Within HSE, the Sc-Ag compound ScAg5 in P4/mmm (remark: without LO-TO splitting) is found to have a highest Γ-point phonon frequency of 190 cm^-1.

Within vdW-DF3-opt1, tetraarsenic triselenide in R-3m (under an applied pressure of 6 GPa) is found to have a cell volume per atom of 20.4 Å³ per atom.

Within PET-OMat-S (machine-learned potential), ordered Cs1.5Rb0.5S in P-4m2 (under an applied pressure of 0.5 GPa) is found to have a softest optical mode frequency at q = 0 (negative if unstable) of 36.16 cm^-1.

the Mg-Co-Zn-Cu compound Mg2CoZn2Cu in C2/m was studied in HSE, where its D(E) averaged from about 0.4 eV below to about 0.4 eV above EF equals 0.337 states/eV per atom, its GH equals 46.35 GPa, its polycrystalline Young's modulus (Hill) equals 119.1 GPa, its highest Γ-point phonon frequency of the simulation cell equals 304.4 cm^-1, its formation energy referenced to the R-3m phases of Mg2CoZn3 and Mg2CoCu3 equals -36.14 meV atom⁻¹ and its ν_VRH equals 0.285.

Within optB86b-vdW, stannous chloride in C2/m is found to have a calculated VBM–CBM gap of 2.02 eV. Experiment gives SnCl2 (Pnma) a band gap of 3.9 eV (300 K, diffuse reflectance).

Within HSE06+D3(BJ), Bi3ScS3Te3 in Pm is found to have a cell volume per atom of 27.3 Å³ per atom.

Fe6Al3VSi2 (iron aluminum vanadium silicide) in Cmmm was studied in MACE-MPA-0 (machine-learned potential), where its GH equals 120.3 GPa, its polycrystalline Young's modulus (Hill) equals 302.0 GPa, its highest Γ-point phonon frequency of the simulation cell equals 347.1 cm^-1, its formation energy referenced to the P4/mmm phases of Fe2AlSi and Fe2AlV equals -27.55 meV atom⁻¹, its ν_VRH equals 0.255 and its aggregate compressional wave velocity VP equals 7.523 km s⁻¹.

Cu3AsS4 in P-43m (-1% uniaxial strain along [110]) was studied in r²SCAN (remark: without LO-TO splitting), where its highest Γ-point phonon frequency equals 327 cm^-1.

Within GGA-PBEsol, GeSe2O6 in P21/c (-1% biaxial strain in the (100) plane) is found to have a low-frequency dielectric constant of 8.5.

Within GGA-PBEsol, the Ta-Ru-Zn-Ni compound TaRuZnNi in Pmmm is found to have a cell volume per atom of 13.5 Å³ per atom.

Within r²SCAN, the V-Pt-Ga compound VPtGa2 in P4/mmm is found to have a D(E) averaged from about 0.2 eV below to about 0.2 eV above EF of 0.615 states/eV per atom, an average vF of 3.705 10⁵ m/s, a Drude plasma energy ħω_p averaged over directions of 4.527 eV, a free-carrier plasma energy in the ab plane of 4.267 eV, a c-axis unscreened plasma energy of 5.006 eV and a product of resistivity and electron mean free path, averaged over directions of 10.96 10⁻¹⁶ Ω m².

Within PET-MAD-S 1.6 (machine-learned potential), the Mg-Pd-Ga compound Mg5PdGa in P4/mmm is found to have a cell volume per atom of 19.9 Å³ per atom.